compound  symmetry  system  theory  remark  result  experimental value
cubic CsPbBr3  Pm-3m  -  DFT (LDA)  -  Hill-averaged Poisson ratio 0.325; isotropic aggregate V_P 2.763 km s⁻¹; polycrystalline transverse sound velocity 1.406 km s⁻¹; Debye temperature from elastic constants 139.4 K  -
zinc blende aluminum phosphide  F-43m  -  DFT-PBE  -  Hill-averaged Poisson ratio 0.260; Vickers hardness predicted by an empirical model 7.126 GPa; isotropic aggregate V_P 7.939 km s⁻¹; polycrystalline transverse sound velocity 4.523 km s⁻¹; Debye temperature from elastic constants 543.7 K  Knoop hardness = 500 kgf/mm² (zincblende), Debye temperature = 687 K (300 K)
RbKCd2F6  Fm-3m  -  vdW-DF2  -  Hill-averaged Poisson ratio 0.319; isotropic aggregate V_P 4.627 km s⁻¹; polycrystalline transverse sound velocity 2.385 km s⁻¹; Debye temperature from elastic constants 300.8 K  -
pyrite-type ruthenium dioxide  -  -  DFT (r2SCAN)  -  Hill-averaged Poisson ratio 0.275; isotropic aggregate V_P 8.259 km s⁻¹; polycrystalline transverse sound velocity 4.603 km s⁻¹; Debye temperature from elastic constants 722.1 K  RuO2 (P42/mnm): Debye temperature = 544 K (single crystal, calorimetric, T^3 term of specific heat down to 2 K)
B1 lead selenide  -  -  DFT-PBE  -  Hill-averaged Poisson ratio 0.258; isotropic aggregate V_P 3.283 km s⁻¹; polycrystalline transverse sound velocity 1.875 km s⁻¹; Debye temperature from elastic constants 199.9 K  Poisson's ratio = 0.29 (rock salt, ultrasonic sound velocity), longitudinal speed of sound = 3200 m/s (300 K, ultrasonic pulse-echo), transverse speed of sound = 1750 m/s, or 1.75 km/s (300 K, ultrasonic pulse-echo), Debye temperature = 138 K (cubic, single crystal)
zinc blende cadmium selenide  F-43m  -  DFT-PBEsol  -  Hill-averaged Poisson ratio 0.367; isotropic aggregate V_P 3.599 km s⁻¹; polycrystalline transverse sound velocity 1.650 km s⁻¹; Debye temperature from elastic constants 181.8 K  CdSe (P63mc): Poisson's ratio = 0.37, longitudinal speed of sound = 3.63 km/s, transverse speed of sound = 1.54 km/s (single crystal, 300 K, piezoelectrically active shear mode), Debye temperature = 180 K
galena (PbS)  Fm-3m  -  DFT (r2SCAN)  -  Hill-averaged Poisson ratio 0.266; isotropic aggregate V_P 3.687 km s⁻¹; polycrystalline transverse sound velocity 2.083 km s⁻¹; Debye temperature from elastic constants 231.0 K  Poisson's ratio = 0.267 (treated as isotropic solid), longitudinal speed of sound = 3.77 km/s (galena, mean value for mineral), transverse speed of sound = 1900 m/s (300 K, ultrasonic pulse-echo), Debye temperature = 227 K (200 K, calorimetric)
L12 Pt3Ga  -  -  DFT (LDA)  -  Hill-averaged Poisson ratio 0.336; isotropic aggregate V_P 4.600 km s⁻¹; polycrystalline transverse sound velocity 2.288 km s⁻¹; Debye temperature from elastic constants 313.4 K  -
Cu (copper)  Fm-3m  -  DFT (LDA)  doubtful  Hill-averaged Poisson ratio 0.353; isotropic aggregate V_P 5.451 km s⁻¹; polycrystalline transverse sound velocity 2.600 km s⁻¹; Debye temperature from elastic constants 393.2 K  Poisson's ratio = 0.343 (annealed), longitudinal speed of sound = 4759 m/s (annealed), transverse speed of sound = 2260 m/s (mean value), Debye temperature = 343 K (fcc)
cubic indium phosphide  F-43m  -  DFT-PBE  -  Hill-averaged Poisson ratio 0.276; Vickers hardness predicted by an empirical model 4.717 GPa; isotropic aggregate V_P 4.702 km s⁻¹; polycrystalline transverse sound velocity 2.614 km s⁻¹; Debye temperature from elastic constants 290.8 K  Poisson's ratio = 0.369 (zincblende, single crystal, 300 K, stress and transverse strain within {111} plane, from measured elastic constants, ultrasonic wave velocities), Knoop hardness = 5.4 GPa, longitudinal speed of sound = 5.13 km/s (zincblende, 300 K), transverse speed of sound = 3.1 km/s, Debye temperature = 420 K (cubic, 300 K)
cubic perovskite lead titanate  -  -  DFT (r2SCAN)  -  Hill-averaged Poisson ratio 0.273; isotropic aggregate V_P 6.325 km s⁻¹; polycrystalline transverse sound velocity 3.534 km s⁻¹; Debye temperature from elastic constants 509.0 K  PbTiO3 (perovskite, P4mm): Poisson's ratio = 0.2 (ceramic, approximate); PbTiO3 (P4mm): Debye temperature = 337 K (polycrystal, calorimetric, specific heat)
rock salt hafnium carbide  Fm-3m  -  DFT-PBE  -  Hill-averaged Poisson ratio 0.198; isotropic aggregate V_P 6.223 km s⁻¹; polycrystalline transverse sound velocity 3.820 km s⁻¹; Debye temperature from elastic constants 539.1 K  Poisson's ratio = 0.17 (298 K, approximate value), Debye temperature = 549 K (calorimetric, per gram-atom of alloy, low-temperature heat capacity)
ZnSe (zinc selenide)  F-43m  on the lattice of ZnS  DFT-PBEsol  -  Hill-averaged Poisson ratio 0.407; isotropic aggregate V_P 5.019 km s⁻¹; polycrystalline transverse sound velocity 1.991 km s⁻¹; Debye temperature from elastic constants 250.6 K  unstrained ZnSe (cubic, F-43m): Debye temperature = 270 K (single crystal); unstrained ZnSe (zinc blende, F-43m): Poisson's ratio = 0.28
Pt7Li  Fm-3m  on the lattice of Pt7Cu  DFT-PBEsol  -  Hill-averaged Poisson ratio 0.332; isotropic aggregate V_P 4.378 km s⁻¹; polycrystalline transverse sound velocity 2.195 km s⁻¹; Debye temperature from elastic constants 299.7 K  -
cuprite (cuprous oxide)  -  -  PBE+D3(BJ)  -  Hill-averaged Poisson ratio 0.479; isotropic aggregate V_P 4.600 km s⁻¹; polycrystalline transverse sound velocity 0.920 km s⁻¹; Debye temperature from elastic constants 133.2 K  Poisson's ratio = 0.455 (Cu2O type, Hill average from single-crystal elastic constants, ultrasonic pulse), longitudinal speed of sound = 4.5 km/s (single crystal), Debye temperature = 188 K
diamond cubic Si  Fd-3m  -  DFT-PBE  -  Hill-averaged Poisson ratio 0.213; Vickers hardness predicted by an empirical model 9.446 GPa; isotropic aggregate V_P 8.677 km s⁻¹; polycrystalline transverse sound velocity 5.237 km s⁻¹; Debye temperature from elastic constants 630.4 K  Poisson's ratio = 0.27 (single crystal, in (100) plane), microindentation hardness = 11.27 GPa, longitudinal speed of sound = 8.98 km/s (cubic, 0 K), transverse speed of sound = 5.34 km/s, Debye temperature = 640 K (bulk value)
ordered Na0.5Li0.5TaO3  Fm-3m  -  DFT-PBEsol  -  Hill-averaged Poisson ratio 0.272; isotropic aggregate V_P 7.362 km s⁻¹; polycrystalline transverse sound velocity 4.123 km s⁻¹; Debye temperature from elastic constants 592.9 K  -
antifluorite magnesium germanide  Fm-3m  on the lattice of Mg2Si  DFT (r2SCAN)  -  Hill-averaged Poisson ratio 0.165; isotropic aggregate V_P 6.362 km s⁻¹; polycrystalline transverse sound velocity 4.031 km s⁻¹; Debye temperature from elastic constants 477.6 K  unstrained Mg2Ge (Fm-3m): Debye temperature = 492 K (from elastic constants measured by sound velocities at 80-300 K)
gray tin (tin)  -  -  DFT-PBEsol  -  Hill-averaged Poisson ratio 0.276; Vickers hardness predicted by an empirical model 3.330 GPa; isotropic aggregate V_P 3.555 km s⁻¹; polycrystalline transverse sound velocity 1.977 km s⁻¹; Debye temperature from elastic constants 200.5 K  Debye temperature = 210 K (gray); Sn (I41/amd): Poisson's ratio = 0.33 (293 K, annealed), Knoop hardness = 7.2 kgf/mm² (polycrystal, 25 g load), transverse speed of sound = 1594 m/s (293 K); Sn (phase not stated): longitudinal speed of sound = 3.32 km/s (bulk (plate) velocity)
TiTaRu2  Fm-3m  -  DFT (r2SCAN)  -  Hill-averaged Poisson ratio 0.350; isotropic aggregate V_P 5.531 km s⁻¹; polycrystalline transverse sound velocity 2.654 km s⁻¹; Debye temperature from elastic constants 359.2 K  -
ZnTe (zinc telluride)  F-43m  -  DFT-PBE  -  Hill-averaged Poisson ratio 0.284; isotropic aggregate V_P 3.703 km s⁻¹; polycrystalline transverse sound velocity 2.035 km s⁻¹; Debye temperature from elastic constants 218.7 K  Poisson's ratio = 0.3 (isotropic average of measured elastic constants), longitudinal speed of sound = 3.8 km/s (298 K), Debye temperature = 225 K (from low-temperature elastic constants, on a single crystal)
ordered Al0.25In0.75N  Pm-3m  -  DFT (r2SCAN)  -  Hill-averaged Poisson ratio 0.251; isotropic aggregate V_P 6.924 km s⁻¹; polycrystalline transverse sound velocity 3.992 km s⁻¹; Debye temperature from elastic constants 580.4 K  -
NaIn5S8  F-43m  -  DFT-PBE  -  Hill-averaged Poisson ratio 0.383  -
L12 Ag3In  Pm-3m  -  DFT (r2SCAN)  -  Hill-averaged Poisson ratio 0.384; isotropic aggregate V_P 3.528 km s⁻¹; polycrystalline transverse sound velocity 1.532 km s⁻¹; Debye temperature from elastic constants 195.1 K  -